Simulation summary

Sc₃NiCu₂ (space group Cmmm), under biaxial strain of -1.5% in the (001) plane | HSE06 | theoretical E_gap 0.00 eV
ZrTi₂VN₄ (space group R3m) | HSE06 | theoretical E_gap 0.00 eV
GaAsS₄ (space group I4̄), under 1.5 GPa pressure | PBEsol | theoretical E_gap 1.25 eV
ordered HgS₀.₂Te₀.₈ (space group R3m) | HSE06 | theoretical E_gap 0.00 eV
NiC₂N₂SeS (space group Cm), +3% uniaxial deformation along [010], cell otherwise fixed | HSE06 | theoretical E_gap 2.46 eV
Cd3ZnSe3Te (space group Pm) | LC-ωPBE | theoretical E_gap 6.20 eV
Mg2Pt3Zn3 (space group Amm2) | HSE06 | theoretical E_gap 0.00 eV
ordered Al₁.₅Ga₀.₅O₃ (space group Pc), uniaxially strained by +1% along [010] | LDA | theoretical E_gap 4.32 eV [expt.: Al1.5Ga0.5O3 (alloy, R-3c): band gap = 7.88 eV (film, XPS energy-loss onset)]
Li2ClBr (space group R-3m) | r2SCAN+rVV10 | theoretical E_gap 5.92 eV
InAl5N4As2 (space group R3), +2.4% biaxial strain in the (0001) plane | PBE0 | theoretical E_gap 2.25 eV
Cs₂LaBiS₄ (space group P2/m) | r2SCAN0 | theoretical E_gap 3.39 eV
ordered W₀.₅Mo₀.₅S₁.₇₅Se₀.₂₅ (space group P3m1) | r2SCAN+D3(BJ) | theoretical E_gap 0.76 eV
InGaSTe (space group P-3m1), -1% biaxial strain in the (0001) plane | LDA | theoretical E_gap 0.00 eV
KLi₂Sb (space group Pmmn) | PBEsol+D3 | theoretical E_gap 1.02 eV
Y₂Se₃ (space group Fddd) | DSH | theoretical E_gap 2.67 eV
ordered Al₀.₂₅In₀.₇₅P (space group P4̄3m), uniaxially strained by -2% along [111] | GLLB-SC | theoretical E_gap 2.21 eV [expt.: Al0.25In0.75P (alloy, P63mc): band gap = 2.05 eV (nanostructure, 300 K, cathodoluminescence)]